trigonal Sn$_{3}$Ge$_{8}$Si in P3m1, [11$\bar{2}$0]–[0001] shear strain: +4.5% by GFN1-xTB (tight binding) => energy difference ΔE with respect to the unstrained lattice 3.384 meV atom⁻¹, shear stress 0.926 GPa
monoclinic In$_{4}$AlN$_{3}$Sb$_{2}$ in Cm by r²SCAN => cell volume per atom 21.0 Å³ per atom
GaAl3Sb3As in Pmm2, +1.5% biaxial strain in the (100) plane by BEEF-vdW => energy difference ΔE with respect to the unstrained lattice 4.282 meV atom⁻¹, mean in-plane stress σ$_{∥}$ (positive = tensile) 1.581 GPa
orthorhombic ordered Ti$_{0.25}$Hf$_{0.75}$B in Pmm2 by HSEsol+SOC => cell volume per atom 12.1 Å³ per atom
rhombohedral Ge$_{3}$Sb$_{2}$Se$_{2}$Te$_{4}$ in R3m by rVV10 => calculated band gap 0.00 eV
monoclinic MgAgGaSe$_{3}$ in Cm by evGW0@r2SCAN => calculated band gap 1.59 eV
rhombohedral BaBi$_{2}$Se$_{4}$ in R$\bar{3}$m by r2SCAN+rVV10 => volumetric mass density 6.705 g/cm³, average nearest-neighbor distance 2.996 Å, unit cell dimension a 4.286 Å, length of lattice vector c 40.68 Å, first-shell ⟨d⟩ at the Se site 3.070 Å
cubic antiperovskite Sr$_{3}$NSb, ε$_{biax}$ = -1% in the (001) plane by HSE06 => calculated minimum direct band gap 0.896 eV [experimental value: unstrained Sr3NSb (Pm-3m): band gap 1.15 eV (powder, diffuse reflectance)]
tetragonal Pt$_{2}$AuCu$_{3}$ in P4/mmm by HSE06 => lowest zone-centre optic mode frequency (negative when imaginary) 82.49 cm-1
orthorhombic V$_{5}$Ni in Cmmm, pressurized to 4.5 GPa by HISS => average DOS within approximately ±0.2 eV of the Fermi level 0.739 states/eV per atom
triclinic ordered Ta$_{0.75}$Nb$_{0.25}$AsO in P1 by PBEsol (remark: without LO-TO splitting) => highest-frequency Γ mode without LO–TO splitting 646 cm-1
rhombohedral ordered In$_{0.5}$Ga$_{0.5}$S in R3m, +1% [0001] uniaxial strain by rVV10 => energy difference ΔE with respect to the unstrained lattice 0.268 meV atom⁻¹, uniaxial normal stress (compression negative) 0.348 GPa
rhombohedral FrYSe$_{2}$ in R$\bar{3}$m, +1.6% [11$\bar{2}$0] uniaxial strain by HSE06 => calculated band gap 2.66 eV
tetragonal ScTi$_{2}$Al$_{4}$ in I4/mmm by PBEsol => average DOS within approximately ±0.2 eV of the Fermi level 0.945 states/eV per atom, Voigt–Reuss–Hill shear modulus 69.06 GPa, aggregate Young's modulus Y (VRH) 169.6 GPa, elastic stiffness constant C$_{11}$ 171.0 GPa, elastic stiffness constant C$_{12}$ 89.73 GPa, elastic stiffness constant C$_{13}$ 61.89 GPa
monoclinic ordered Zn$_{0.5}$Cd$_{0.25}$Hg$_{0.25}$S$_{0.75}$Se$_{0.25}$ in Pm, ε$_{biax}$ = +2.4% in the (001) plane by r²SCAN => lowest zone-centre optic mode frequency (negative when imaginary) 30.22 cm-1
tetragonal Be$_{2}$Zn$_{3}$S$_{4}$Se in I$\bar{4}$m2 by HSE06 (remark: without LO-TO splitting) => highest-frequency Γ mode without LO–TO splitting 598 cm-1
Li2Pb2Se3 in C2/m by PBEsol => E$_{f}$ -0.79 eV/atom
φ-AgIn$_{2}$ in I4/mcm by HSE06 => cell volume per atom 22.7 Å³ per atom [experimental value: volume 22.17 Å³/atom (diffraction)]
orthorhombic Al$_{2}$O$_{3}$ in Cmc2$_{1}$, ε$_{biax}$ = +3% in the (001) plane by PET-OMat-S (machine-learned potential) => cell volume per atom 14.1 Å³ per atom [experimental value: unstrained Al2O3 (R-3c): volume 8.48 Å³/atom (diffraction)]
monoclinic In$_{2}$Ti$_{2}$O$_{7}$ in C2/m, -3% biaxial strain parallel to (001), zero out-of-plane strain by r²SCAN => lowest zone-centre optic mode frequency (negative when imaginary) 76.56 cm-1
tetragonal Ni$_{3}$RhZr$_{8}$ in P422 by PBEsol => B$_{0}$ 133 GPa
tetragonal SrCa$_{2}$Cu in P4mm by TM => average DOS within approximately ±0.2 eV of the Fermi level 0.989 states/eV per atom, average Fermi velocity 3.310 10⁵ m/s
Sr3W2O9 in R-3m, on the lattice of Ba3W2O9 by HSE06 => calculated minimum direct band gap 3.959 eV
V6Mo in R-3 by MACE-MPA-0 (machine-learned potential) => B$_{0}$ 193 GPa